First-principles data

## Be2H3BO5 (space group P1, No. 1)
MACE-MPA-0+D3(BJ) (machine-learned potential) results
enthalpy of formation: -2.19 eV per atom

## ordered Ge0.75Si0.25 (space group Pmmn, No. 59)
HSE06 hybrid DFT results
calculated maximum gap around the Fermi energy: 0.935 eV
calculated energy gap between occupied and unoccupied states: 0.935 eV

## MgScNi4 (space group F-43m), Co substituting for Ni, 1 in 16
DFT (PBEsol) results
average DOS within approximately ±0.4 eV of the Fermi level: 0.864 states/eV per atom
spin polarization ratio near the Fermi energy: -7.22 %
total magnetization of the cell: 1.218 μ_B
highest spin magnetic moment among all atomic sites: 0.687 μ_B

## perovskite SnCdO3(1 0 0), 11.2 Å film
HSEsol results
calculated VBM–CBM gap: 2.39 eV
experiment: bulk SnCdO3 (Pnma): optical gap 3.0 eV (at an unstated temperature)

## AuPt3La4 (space group Pmm2, No. 25), Au_Pt[0] defect (site 3 of 3), 32-atom cell
DFT (PBEsol) results
average DOS within approximately ±0.4 eV of the Fermi level: 0.756 states/eV per atom

## VInO4-V
MACE-MPA-0 (machine-learned potential) results
volume: 11.5 Å³ per atom
experiment: VInO4 (Cmcm): volume 13.53 Å³/atom (diffraction)

## Fe3Al2Si3 (space group P-1), Co substituting for Al (15-fold site), 1 in 8
r2SCAN meta-GGA results
cell parameter a: 4.562 angstrom
b: 6.273 angstrom
length of lattice vector c: 7.385 angstrom
average of the 15 shortest interatomic distances from the doping site: 2.756 angstrom
relative change in volume per atom: 0.066 %

## ScSrSb (space group P4/nmm, No. 129), V_Sr[0] defect, 24-atom cell
DFT (PBEsol) results
average DOS within approximately ±0.4 eV of the Fermi level: 1.162 states/eV per atom

## ZrVSe4 (space group P21), neutral V vacancy, 24-atom cell, from the pure elements
r2SCAN meta-GGA results
remark: doubtful: it includes the strain energy of another functional's geometry
energy of formation: 3.25 eV

## FeSc2Si2(0 1 0) (space group C2/m, No. 12), 5.9 Å film
HSE06 hybrid DFT results
remark: doubtful
work function φ: 4.05 eV

## BaScSn (space group P4/nmm), (100) surface, 9.9 Å film
r2SCAN+rVV10 results
work function φ: 3.00 eV

## Ru3Rh (space group Imm2), (100) surface, 6.7 Å film
r2SCAN meta-GGA results
mean nearest-neighbor separation: 2.558 angstrom
extent of the slab's atomic coordinates along the surface normal: 5.263 angstrom
shortest nearest-neighbor distance: 2.518 angstrom

## Ge2PtSe2Te2, Sb_Ge defect in a sheet, 1 in 10
HSE06 hybrid DFT results
remark: doubtful
work function φ: 5.05 eV

## low cristobalite (SiO2), (0 0 1)-oriented surface, 12.3 Å film
r2SCAN meta-GGA results
calculated VBM–CBM gap: 4.40 eV
experiment: bulk SiO2 (phase not stated): band gap 9.0 eV (300 K)

## SnSr4O6 (space group R-3c, No. 167)
MACE-MPA-0 (machine-learned potential) results
enthalpy of formation: -2.64 eV per atom

## GeSi11 (space group R3, No. 146), Sn_Ge defect, 1 in 4
DFT (PBEsol) results
substitution energy: 0.48 eV

## Zr2Pd2Ag2InAl (space group P-4m2), neutral In vacancy, 32-atom cell
r2SCAN meta-GGA results
remark: doubtful: the result may have an error that comes from the set-up or the analysis
average outward displacement of the defect's nearest neighbors: -0.047 angstrom

## VNi14Ga (space group P4/mmm), Pd substituting for Ni (site 1 of 5), 1 in 28
DFT (PBEsol) results
average DOS within approximately ±0.4 eV of the Fermi level: 1.397 states/eV per atom
spin polarization ratio near the Fermi energy: -32.24 %
total magnetization of the cell: 8.465 μ_B
highest spin magnetic moment among all atomic sites: 0.631 μ_B

## Si6CGe5 (space group P1, No. 1), C_Ge[0] defect (site 3 of 3), 36-atom cell, from the pure elements
optB88-vdW results
remark: doubtful: it includes the strain energy of another functional's geometry
energy of formation: 0.69 eV

## RuNb4 (space group R-3m, No. 166)
MS-PBEl results
remark: doubtful: it includes the strain energy of another functional's geometry
enthalpy of formation: -0.20 eV per atom

## BiPtSb (space group P213, No. 198)
SevenNet-0 (machine-learned potential) results
volume: 25.1 Å³ per atom

## AlAgCo2 (space group P-6m2, No. 187)
HSE06 hybrid DFT results
remark: doubtful: it includes the strain energy of another functional's geometry
enthalpy of formation: -0.03 eV per atom

## Au3Pd4 (space group C2/m, No. 12)
r2SCAN meta-GGA results
cell parameter a: 4.882 angstrom
b: 19.98 angstrom
length of lattice vector c: 2.823 angstrom
density: 15.02 g/cc
mean nearest-neighbor separation: 2.813 angstrom
avg. distance from Au to its 12 NNs: 2.834 angstrom

## CsRb3K2As2 (space group P3m1), Ge substituting for As (next to 1 Cs, 3 K and 7 Rb), 1 in 8
DFT-LDA results
remark: doubtful: it includes the strain energy of another functional's geometry
substitution energy: 1.98 eV

## CaFeSn3 (space group I4mm)
r2SCAN meta-GGA results
cell parameter a: 4.781 angstrom
length of lattice vector c: 10.84 angstrom

## Hf10Ga6C (space group P-31m), neutral Ga interstitial, 34-atom cell, from the pure elements
PET-OMat-S (machine-learned potential) results
energy of formation: 0.31 eV

## CoV2BaO8(10-10) (space group P-3, No. 147), 8.9 Å film
r2SCAN meta-GGA results
calculated VBM–CBM gap: 0.48 eV

## SnTiSc2N (space group P4/mmm, No. 123), P_N defect, 1 in 6
HSE12 results
average DOS within approximately ±0.4 eV of the Fermi level: 0.520 states/eV per atom

## Au3PdCu2Ca6 (space group Cmmm, No. 65)
r2SCAN meta-GGA results
average DOS within approximately ±0.4 eV of the Fermi level: 0.561 states/eV per atom
shear modulus (VRH average): 22.39 GPa
Hill Young's modulus EH: 58.61 GPa
formation energy referenced to the P4/mmm phases of Ca2PdAu and Ca2CuAu: -1.105 meV atom⁻¹
Poisson's ratio (Voigt–Reuss–Hill average): 0.309
longitudinal wave speed cL in a polycrystal: 3.532 km/s

## SnCdSCl2 (space group Cmcm, No. 63)
DFT-LDA results
me*: 0.41 m0

## RuSbAs(0 1 0) (space group P21/c, No. 14), 16.1 Å film
DFT-LDA results
remark: doubtful: it includes the strain energy of another functional's geometry
surface energy σ: 1.53 J m⁻²

## LiCsSeO4 (space group F-43m, No. 216)
DFT-LDA results
remark: doubtful
harmonic mean of the directional hole effective masses: 2.811 m0